| Compound | Symmetry | System | Theory | Remark | Compression modulus [GPa] | measured |
|---|---|---|---|---|---|---|
| Ca₂MnRh₃ | R3̄m, No. 166 | - | SevenNet-0 (machine-learned potential) | - | 93 | - |
| BeCdSi2As4 | I-4 | - | MACE-MPA-0 (machine-learned potential) | - | 70 | - |
| Pt₂AuTe₆ | P3̄1m, No. 162 | - | PBEsol | - | 72 | - |
| K2NaSbO4 | I-4 | - | PBEsol | - | 30 | - |
| Pt₅Ni₃ | R3̄m, No. 166 | - | SevenNet-0 (machine-learned potential) | - | 248 | - |
| Cs₂FeSe₂ | Ibam, No. 72 | - | PBEsol | - | 19 | - |
| Cr₄AlN₃ | P6₃/mmc, No. 194 | - | MACE-MPA-0 (machine-learned potential) | - | 153 | - |
| CoNi₃GeSi₃ | R3, No. 146 | - | PBEsol | - | 200 | - |
| LiCN (lithium cyanide) | Cc, No. 9 | at 0.5 GPa | HSE06 | - | 28 | - |
| LuOI (lutetium oxyiodide) | P4/nmm, No. 129 | - | rVV10 | - | 41 | - |
| TiCo2Ge | Pm-3m | - | PBEsol | - | 190 | - |
| NbMoC2 | P-6m2 | - | r2SCAN | - | 317 | - |
| tetradymite-type Bi2SeTe2 | R-3m | - | r²SCAN+rVV10 | - | 31 | Bi2SeTe2 (alloy, R-3m): bulk modulus 38.3 GPa (synchrotron powder diffraction) |
| HgZn5S4Te2 | R3 | - | PET-OMat-S (machine-learned potential) | - | 55 | - |
| BaC₂ (barium carbide) | C2/c, No. 15 | - | r2SCAN | - | 41 | - |
| PdSi₂ | Fm3̄m, No. 225 | - | PET-MAD-S 1.6 (machine-learned potential) | - | 130 | - |
| SnB₂ZrO₆ | R3̄, No. 148 | - | MACE-MPA-0 (machine-learned potential) | - | 103 | - |
| CoPd₄Ni₂Cu | P4mm, No. 99 | - | PET-OMat-S (machine-learned potential) | - | 164 | - |
| Zn₃Hg₂S₄Se | I4̄m2, No. 119 | - | Stillinger-Weber (force field) | - | 71 | - |
| Cd4MnPd5 | P4/mmm | - | r2SCAN | not the ground state | 130 | - |
| SrMg₂PbGe | I4mm, No. 107 | - | PET-MAD-S 1.6 (machine-learned potential) | - | 41 | - |
| In₃GaP₃Sb | Amm2, No. 38 | - | HSE06 | - | 65 | - |
| Mg₃Nb₂O₈ | C2/m, No. 12 | - | MACE-MPA-0+D3(BJ) (machine-learned potential) | - | 109 | - |
| Cr4Mo | R-3m | - | PET-OMat-S (machine-learned potential) | - | 212 | - |
| Cs₂Li₂ZrSe₄ | C222, No. 21 | - | SevenNet-0+D3(BJ) (machine-learned potential) | - | 20 | - |
| Nb₂IrAl₅ | C2/m, No. 12 | - | HSE06 | - | 156 | - |
| Ge₆H₂₂N₂O₆P₂ | P2₁/c, No. 14 | - | rVV10 | - | 11 | - |
| ZrSHCl | R3m | - | rev-vdW-DF2 | - | 50 | - |
| OsGa2 | Fddd | - | r2SCAN | - | 203 | - |
| Nb3WMo4 | P4/mmm | - | HSE06 | - | 253 | - |
| Cs2WI6 | Fm-3m | - | PET-OMat-S (machine-learned potential) | - | 5 | - |
| NiRu₂Cu₅ | Pmmm, No. 47 | - | PET-OMat-S (machine-learned potential) | - | 178 | - |